Calculated properties

Ti$_2$InC (space group R$\bar{3}$m) (spin-orbit: if heavy) was studied in DFT-r2SCAN, where its 300 K resistivity of 8-nm-wide square nanowires from r2SCAN, corrected for spin-orbit interaction where applicable equals 20.7 uOhm cm. Within DFT-r2SCAN, TiCu3Si (space group P4/nmm) is found to have an E$_f$ of -0.32 eV atom⁻¹. Within r²SCAN+rVV10, ScZr$_2$Ti$_3$CuTe$_2$ (space group Amm2) is found to have a mean atomic volume of 19.3 Å3/atom. Within Boltzmann equation in PET-MAD, on a structure that the potential relaxed and DFT didn't, normal spinel magnesium aluminum oxide (temperature: 300, grain: 20) is found to have an off-diagonal share of the lattice thermal conductivity at 300 K in an MLIP-based BTE calculation of 3.39 %, a τ$_{4ph}$⁻¹/τ$_{tot}$⁻¹ for heat-carrying phonons at T = 300 K (machine-learned potential, Boltzmann equation) of 2.4 %, a Λ at κ$_{cum}$/κ$_L$ = 0.5 (MLP-based phonon BTE, 300 K) of 69.9 nm, a 300 K lattice thermal conductivity (LTC) along a from the Peierls–Boltzmann equation using a machine-learned potential of 33.64 W/m·K, a lattice thermal conductivity along the b axis at 300 K from the Boltzmann transport equation with a machine-learning potential of 33.64 W/m·K and a κ$_L$ along c at 300 K (MLIP-BTE) of 33.64 W/m·K. When it is measured, the thermal conductivity is 19 W/(m K) (295 K) and the thermal conductivity is 15 W/(m K) (ceramic).